First-principles data

AlGa$_{3}$As$_{4}$ [R3m, no. 160] by HSE06 -> theoretical direct band gap 1.601 eV; vs lab value: Ga0.75Al0.25As (alloy, F-43m): band gap = 1.81 eV (film, 300 K, direct, reflectivity)
AlYO$_{3}$ [R$\bar{3}$c, no. 167], ε_[0001] = -3.6%, uniaxial by PBE -> average volume per atom 10.2 Å3/atom; vs lab value: unstrained AlYO3 (P63/mmc): volume = 12.34 Å³/atom (diffraction)
AlCuNb$_{2}$ [Pmmm, no. 47], biaxially strained by +2% in the (001) plane by r2SCAN -> lowest ω$_{opt}$(Γ) (< 0 if imaginary) 102.2 1/cm
SnSr$_{2}$S$_{4}$ [Ama2, no. 40] by r2SCAN -> average volume per atom 27.3 Å3/atom; vs lab value: volume = 26.61 Å³/atom (diffraction)